According to LDA, ZrGe$_3$S$_2$Se$_6$ [P1, triclinic] (remark: doubtful: it includes the strain energy of another functional's geometry) has an energy of mixing from Zr2SSe3 and Ge2SSe3 in the P-1 structure of 50.44 meV/atom.
At the HSE12 level, MgTe [Fm-3m] shows a theoretical band gap of 1.31 eV. As measured, MgTe (F-43m) has a band gap of 3.6 eV.
At the MS0 level, N substituting for O (site 3 of 5) in MgCrO4 [C2/m] (1 in 32) (remark: doubtful: it includes the strain energy of another functional's geometry) shows a substitution energy of 4.54 eV.
According to TM, Nb$_3$Se$_2$ [I4/mmm, tetragonal] has a density of states within about 0.2 eV of the Fermi level of 0.428 states/eV per atom.
According to DD-RSH-CAM, Sb on the Se site in KNa$_4$CuO$_2$Se [P4/mmm, tetragonal] (substituted fraction x = 1/4) has a theoretical widest gap near the Fermi level of 1.481 eV, a theoretical gap between filled and empty levels of 0.000 eV, a net spin moment of the cell of 1 μB and a largest spin moment on one atom of 0.539 μB.
According to optPBE-vdW, the (100) surface of CaMnF$_6$ [C2/m, monoclinic] (7.8 Å thick) has an ionization potential of 8.43 eV.
At the PET-OMAD-S (machine-learned potential) level, Mg$_5$CdHg$_2$Se$_8$ [Cm, monoclinic] shows an energy of mixing from Cd3HgSe4 and Mg3HgSe4 in the R3m structure of 0.907 meV/atom.
At the HSE06 level, C15 ThOs$_2$ shows a density of states within about 0.4 eV of the Fermi level of 0.682 states/eV per atom.
According to r2SCAN+D3(BJ), stibnite (antimony trisulfide) has a theoretical widest gap near the Fermi level of 1.495 eV and a theoretical gap between filled and empty levels of 1.495 eV. Experimentally, it has a band gap of 1.7 eV (orthorhombic stibnite, single crystal, optical absorption).
According to r2SCAN+D3(BJ), a two-dimensional (2D) nanosheet of Hf$_2$ZrTaS$_8$ [C2/m, monoclinic] (number of layers: 2) has a mean distance to the nearest neighbour of 2.499 Å, a height between the outermost atoms of 8.852 Å and a mean spacing of the layers of 5.894 Å.
At the r2SCAN level, hafnium silicate [I4$_1$md, tetragonal] (remark: doubtful: two programs disagree under PBEsol) shows an electron effective mass of 1.43 m_e.
At the TASK level, a two-dimensional (2D) nanosheet of U$_2$O$_4$BrCl shows an electron affinity of 5.75 eV.
At the HSE06 level, ordered Al$_2$Te$_{2.5}$S$_{0.5}$ [Cm, monoclinic] shows a density of 3.923 g/cm³, a mean distance to the nearest neighbour of 2.487 Å, a lattice constant a of 13.24 Å, a lattice constant b of 7.596 Å, a lattice constant c of 7.575 Å and a β of the conventional cell of 120.1 °.
According to r2SCAN, KAgSiF$_6$ [P312, trigonal] has a lattice constant a of 5.735 Å and a lattice constant c of 5.007 Å.
According to PBEsol+SOC, Pd$_{2}$CeSi$_{2}$ [I4/mmm] has a magnetic moment of 0.04 μB/atom.
According to HSE06+D3(BJ), a two-dimensional (2D) nanosheet of TaW$_2$S$_4$Se$_2$ [Cm, monoclinic] (1 ML) (remark: doubtful) has a work function of 5.53 eV.